DFT results

Compound, Symmetry, System, Functional, Remark, Result, measured
Sb2SeTe2, R3m, "sheet, 3 layers", PET-MAD-S 1.6+D3(BJ) (machine-learned potential), -, cleavage energy Ecl 0.39 J/m2, -
LiIr3, Imm2, "Pd_{Ir} defect (next to 8 Ir and 4 Li), 16.7% Pd-doped", TPSS, -, electronic DOS in a window of about ±0.4 eV centered on the Fermi energy 0.665 states/eV per atom, -
Al3InSb4, P-43m, -, PBEsol, -, V/N 30.5 Å³/atom, -
TiBr3Cl, P2, -, HSE06, doubtful: it includes the strain energy of another functional's geometry, enthalpy of mixing ΔH_mix from the P2/c end members TiCl4 and TiBr4 2.491 meV/atom, -
gallium arsenide(110) slab, -, 16.3-Å-thick slab, PBEsol, -, valence band maximum below the vacuum level 4.86 eV, ionisation energy = 5.47 eV ((110) face)
SrHfC3N6, R3, "La_{Sr} defect, 1 in every 4 substituted", PBEsol, -, a-axis lattice constant 6.441 angstrom; cell parameter along the c axis 14.71 angstrom; ⟨d⟩ from the doped site to its 6 NNs 2.537 angstrom; ΔV_atom/V_atom 0.455 %, -
CuPt-ordered Ga2PAs, R3m, "(11-20) surface, 4.0 Å film", PBE, -, calculated bandgap 1.75 eV, "bulk GaP0.5As0.5 (alloy, F-43m): band gap = 2.05 eV"
Pb2TiSnO6, P4mm, "In_{Sn} defect, 1 in every 4 substituted", PET-OMat-S (machine-learned potential), -, substitutional energy 0.66 eV, -
Ti4CN3, R-3m, -, r²SCAN, -, ΔEf -1.76 eV/atom, -
calcite (calcium carbonate), -, "N_{O} defect, 1 in every 24 substituted", r²SCAN, doubtful, largest single-site spin moment (m_max) 0.372 Bohr magnetons, -
Na2Au(100) slab, I4/mcm, 11.1-Å-thick slab, LDA, doubtful: it includes the strain energy of another functional's geometry, E_surf 0.48 J/m2, -
manganese(II) sulfide, -, "(001)-oriented film, thickness of about 12 Å, with substitution of the outermost Mn by Cd", PBEsol, -, mean nearest-neighbour distance 2.458 angstrom; vertical height h between the lowest and highest atoms 10.53 angstrom; nearest-neighbor distance between a substituted site and the rest of the film 2.482 angstrom, -
CaEu(11-20) slab, P-6m2, 7.8-Å-thick slab, PBE, -, largest single-site spin moment (m_max) 7.108 Bohr magnetons, -
aluminum nitride, -, "Ga_{Al} defect, 1 in every 18 substituted", MS2, -, calculated maximum bandgap in the neighbourhood of the Fermi energy 4.357 eV; calculated HOMO-LUMO energy gap ΔEHL 4.357 eV, "undoped AlN (2H, P63mc): band gap = 6.2 eV (300 K)"
Ti12Al3InN4, Im-3m, -, PBE, -, electronic DOS in a window of about ±0.4 eV centered on the Fermi energy 0.976 states/eV per atom, -
hafnium titanate(100) slab, P21, 4.9-Å-thick slab, PBEsol, -, mean nearest-neighbour distance 1.913 angstrom; film thickness measured between the outermost atomic centers 4.129 angstrom; shortest interatomic distance d_min 1.772 angstrom, -